Calculated properties

Task: estimate the PBEsol result for KCsS [P63/mmc, No. 194].
Answer: volume per atom 33.3 Å^3/atom

Task: estimate the PBEsol result for HfZn2Ge [P4/mmm, No. 123].
Answer: volume per atom 15.8 Å^3/atom

Task: estimate the r2SCAN result for CuAl4 [R-3m, No. 166].
Answer: volume per atom 14.9 Å^3/atom

Q: What does BLYP give for Ag2CuAl [P4mm, No. 99]?
A: The volume per atom is 16.7 Å^3/atom.

Q: What does rigid-ion Morse (force field) give for α-PbO2-type SnO2 [Pbcn]?
A: The volume per atom is 11.8 Å^3/atom.
Experiment gives SnO2 (P42/mnm) a volume of 11.91 Å³/atom (diffraction).

Task: estimate the rVV10 result for SrOBr [C2/m, No. 12] (at 1.5 GPa).
Answer: volume per atom 22.9 Å^3/atom

Task: estimate the PBEsol result for Sc2InN3 [Immm, No. 71] (at 10 GPa).
Answer: volume per atom 11.2 Å^3/atom

Task: estimate the MACE-MPA-0 (machine-learned potential) result for TiW2 [P-3m1, No. 164].
Answer: volume per atom 16.1 Å^3/atom

Q: What does HSE06 give for Be2HgSSe2 [Cmc21, No. 36]?
A: The volume per atom is 19.3 Å^3/atom.

Q: What does PET-OMat-S (machine-learned potential) give for 27R-silicon carbide (+1% uniaxial strain along [0001])?
A: The volume per atom is 10.6 Å^3/atom.
When unstrained SiC (27-layer polytype, R3m) is measured, the volume is 10.34 Å³/atom (diffraction).

Q: What does PET-MAD-S 1.6 (machine-learned potential) give for NaAuF2 [P63/mmc, No. 194]?
A: The volume per atom is 13.2 Å^3/atom.

Q: What does HSE06 give for HfZr3Ga4Sb4 [I4mm, No. 107]?
A: The volume per atom is 21.6 Å^3/atom.

Task: estimate the r2SCAN+SOC result for Zr3BN [R-3].
Answer: volume per atom 15.7 Å^3/atom

Task: estimate the LDA result for AlCu [P6/mmm, No. 191] (-2.4% uniaxial strain along [1-100]).
Answer: volume per atom 14.3 Å^3/atom
As measured, unstrained AlCu (C2/m) has a volume of 14.03 Å³/atom (diffraction).

Task: estimate the PBEsol result for KAgF6 [R-3m, No. 166] (at 3 GPa).
Answer: volume per atom 13.5 Å^3/atom

Task: estimate the HSEsol result for Ca2ZnNi2 [Immm, No. 71] (+0.8% biaxial strain in the (100) plane).
Answer: volume per atom 18.8 Å^3/atom

Task: estimate the HSEsol+SOC result for WPt [Pmma, No. 51].
Answer: volume per atom 14.8 Å^3/atom

Task: estimate the PET-OMAD-S (machine-learned potential) result for LuBS3 [C2/m].
Answer: volume per atom 17.0 Å^3/atom

Task: estimate the LDA result for Ag2CdGeTe2Se2 [C2, No. 5] (-1.5% biaxial strain in the (100) plane).
Answer: volume per atom 27.8 Å^3/atom

Task: estimate the PBEsol+D3(BJ) result for Cd3Hg2Zn3S8 [P3m1, No. 156] (at 4.5 GPa).
Answer: volume per atom 20.9 Å^3/atom

Task: estimate the HSE06 result for 2H-BaNiO3 [P63/mmc] (-1% uniaxial strain along [0001]).
Answer: volume per atom 13.1 Å^3/atom
Experimentally, unstrained BaNiO3 (P63/mmc) has a volume of 13.20 Å³/atom (diffraction).

Task: estimate the PBEsol result for ThOsH6 [R-3m, No. 166] (+3% biaxial strain in the (10-10) plane).
Answer: volume per atom 8.7 Å^3/atom

Task: estimate the r2SCAN+D3(BJ)-ATM result for InB4As5 [Imm2, No. 44].
Answer: volume per atom 15.9 Å^3/atom

Q: What does PBEsol give for Mg2Cd2SSe3 [P3m1, No. 156] (+2% biaxial strain in the (11-20) plane)?
A: The volume per atom is 26.7 Å^3/atom.

Q: What does r2SCAN give for CuBi2VO6 [C2/m, No. 12] (remark: doubtful: a missing or small moment may come from starting with too little spin, or none)?
A: The volume per atom is 12.4 Å^3/atom.

Q: What does MACE-MPA-0 (machine-learned potential) give for MgMn6Se5Te2 [R3m, No. 160] (remark: not the ground state)?
A: The volume per atom is 28.6 Å^3/atom.

Task: estimate the rev-vdW-DF2 result for Ga3AlBSb5 [Imm2, No. 44].
Answer: volume per atom 27.7 Å^3/atom

Q: What does AM05 give for Ti2MoPt [P4/mmm, No. 123]?
A: The volume per atom is 15.2 Å^3/atom.

Q: What does PET-OMat-S (machine-learned potential) give for K2PdSe2 [Immm]?
A: The volume per atom is 28.0 Å^3/atom.

Q: What does MACE-MPA-0 (machine-learned potential) give for Ba3SrZn2As2Sb2 [Pm]?
A: The volume per atom is 35.0 Å^3/atom.

Task: estimate the r2SCAN+rVV10 result for MnS2 (manganese disulfide) [R-3m, No. 166] (+3.6% biaxial strain in the (0001) plane).
Answer: volume per atom 21.1 Å^3/atom
In the lab, unstrained MnS2 (Pa-3) shows a volume of 18.76 Å³/atom (diffraction).

Task: estimate the PBEsol result for RhCu2Al4 [R-3m].
Answer: volume per atom 14.2 Å^3/atom